In the lab, Ni (fcc, Fm-3m) shows a work function of 5 eV (photoelectric). The (0001) surface of hcp Ni in P63/mmc (18.4 Å film) was studied in revPBE, where its work function equals 4.93 eV.
In experiments on Bi (A7, R-3m), the work function is 4.28 eV (thermionic). Within DFT (PBE), the (0001) surface of rhombohedral Bi in R-3m (7.8 Å film) is found to have a work function of 3.88 eV.
Within DFT (PBEsol), the PdNiGe₂(100) surface in Pmn2₁, orthorhombic (film 5.3 angstroms in thickness) is found to have a work function of 4.43 eV.
Within optB88-vdW, a nanosheet of 1T-titanium diselenide (number of layers: 1) is found to have a work function of 5.61 eV.
Measurements on Ti (P63/mmc) find a work function of 4.33 eV. The (11-20) surface of α-Ti in P63/mmc (5.8 Å film) was studied in DFT (PBE), where its work function equals 3.19 eV.
the TiCd(100) surface in P4/nmm, tetragonal (film 10.0 angstroms in thickness) was studied in DFT (PBE), where its work function equals 3.17 eV.
A (0001) film of HfSn2 (about 13 Å thick) was studied in r2SCAN meta-GGA, where its work function equals 4.03 eV.
Within DFT (PBEsol), the WSiGe(010) surface in Pmmn, orthorhombic (film 4.0 angstroms in thickness) is found to have a work function of 4.56 eV.
When Cd (A3, P63/mmc) is measured, the work function is 4.1 eV. The (10-10) surface of hcp Cd in P63/mmc (10.2 Å film) was studied in DFT (PBEsol), where its work function equals 4.18 eV.
A nanosheet of ordered Ta₀.₇₅Nb₀.₂₅S₂ in P3̄m1, trigonal (number of layers: 1) was studied in rVV10, where its work function equals 5.34 eV.
the ordered W₀.₆Mo₀.₄(010) surface in Fmmm, orthorhombic (film 9.0 angstroms in thickness) was studied in PW91, where its work function equals 4.82 eV.
A nanosheet of NiGaS₂Br₂ in Pmm2, orthorhombic (number of layers: 1) was studied in r2SCAN meta-GGA (remark: doubtful), where its work function equals 5.93 eV.
Within r²SCAN+D4, a (001) slab of CaSi (calcium monosilicide) (thickness t ≈ 10 Å) is found to have a work function of 3.53 eV.
Within DFT (PBE), the (100) face of PbS₂ (lead(IV) sulfide) in I4/mcm, tetragonal (film 6.1 angstroms in thickness) (remark: doubtful) is found to have a work function of 4.78 eV.
In experiments on CaB6 (Pm-3m), the work function is 2.86 eV (thermionic emitter). Within r2SCAN meta-GGA, the (110) face of CaB₆ (calcium hexaboride) in Pm3̄m, cubic (film 11.7 angstroms in thickness) (remark: doubtful: the k-mesh, or the interpolation on it, may be too coarse) is found to have a work function of 5.16 eV.
Within r2SCAN meta-GGA, the VCoSi(010) surface in Pnma, orthorhombic (film 7.0 angstroms in thickness) is found to have a work function of 4.80 eV.
Within PW91, the SnGe₄C(112̄0) surface in P3m1, trigonal (film 7.7 angstroms in thickness) is found to have a work function of 4.24 eV.
Within DFT (PBEsol), the Si₃C(112̄0) surface in R3m, rhombohedral (film 8.2 angstroms in thickness) is found to have a work function of 4.68 eV.
In experiments on Ga (Cmce), the work function is 4.2 eV. Within DFT (PBEsol), the gallium-I(010) surface (film 11.5 angstroms in thickness) is found to have a work function of 4.51 eV.
Within DFT (PBEsol), the HfTaC₂(112̄0) surface in R3̄m, rhombohedral (film 6.4 angstroms in thickness) is found to have a work function of 3.84 eV.
Within DFT (PBEsol), the half-Heusler MgCuSn(110) surface (film 8.7 angstroms in thickness) is found to have a work function of 4.32 eV.
the YTaSi₂(010) surface in Pmc2₁, orthorhombic (film 10.6 angstroms in thickness) was studied in DFT (PBEsol), where its work function equals 3.28 eV.
The (10-10) surface of Zr2TaC3 in P-3m1 (8.4 Å film) was studied in DFT (PBEsol), where its work function equals 3.61 eV.
Within DFT (PBE), the ReSTe(001) surface in F4̄3m, cubic (film 5.0 angstroms in thickness) is found to have a work function of 4.70 eV.
the CoZn(112̄0) surface in P6̄m2, hexagonal (film 5.1 angstroms in thickness) was studied in DFT (PBEsol), where its work function equals 4.37 eV.
Within rSCAN, the B2 BeCo(110) surface (film 10.9 angstroms in thickness) is found to have a work function of 4.95 eV.
the L21 Ni₂MnSn(110) surface (film 8.4 angstroms in thickness) was studied in DFT (PBEsol), where its work function equals 4.52 eV.
the TaNbAsP(010) surface in Imm2, orthorhombic (film 5.1 angstroms in thickness) was studied in DFT (PBEsol), where its work function equals 4.50 eV.
A (111) film of Cr (about 11 Å thick, with Mn for the outermost Cr) was studied in r2SCAN meta-GGA, where its work function equals 4.46 eV.
Within DFT (PBEsol), the Ti₃MoN₂(010) surface in Imm2, orthorhombic (film 6.2 angstroms in thickness) is found to have a work function of 3.57 eV.
the PdAuSn₈(010) surface in C222, orthorhombic (film 11.7 angstroms in thickness) was studied in DFT (PBE), where its work function equals 4.01 eV.
A neutral missing Sb atom in a sheet of BiSbSe₂Te (20-atom supercell) was studied in r2SCAN meta-GGA (remark: doubtful), where its work function equals 5.70 eV.